Simulation summary

[r2SCAN meta-GGA] SrGaSi in I41md: mean atomic volume = 23.6 Å3/atom
[r2SCAN+rVV10] Ta₄SiTe₄ in P4/mcc: formation enthalpy = -0.56 eV/atom
[r2SCAN+rVV10] Nb₂S₃Cl₄ in P1: mean atomic volume = 23.4 Å3/atom
[r2SCAN+rVV10] BaMgPb in P4/nmm: crystallographic density D_x = 6.09 g/cc, energy above the convex hull of competing phases = -84 meV atom⁻¹, atomisation energy per atom = 3.03 eV/atom, N(E_F) = 0.08 per eV per atom
[r2SCAN meta-GGA] SrPd₂Al₃ in P6/mmm: mean atomic volume = 18.8 Å3/atom
[r2SCAN meta-GGA] Nb₃ReRu₂ in P3̄m1: crystallographic density D_x = 11.60 g/cc, atomisation energy per atom = 6.84 eV/atom, N(E_F) = 1.06 per eV per atom
[r2SCAN meta-GGA] mohite (dicopper tin trisulfide): formation enthalpy = -0.42 eV/atom [observed: formation enthalpy -264 kJ/mol (from its formation enthalpy from sulphides)]
[r2SCAN meta-GGA] TaO₂I in Cmcm: formation enthalpy = -2.35 eV/atom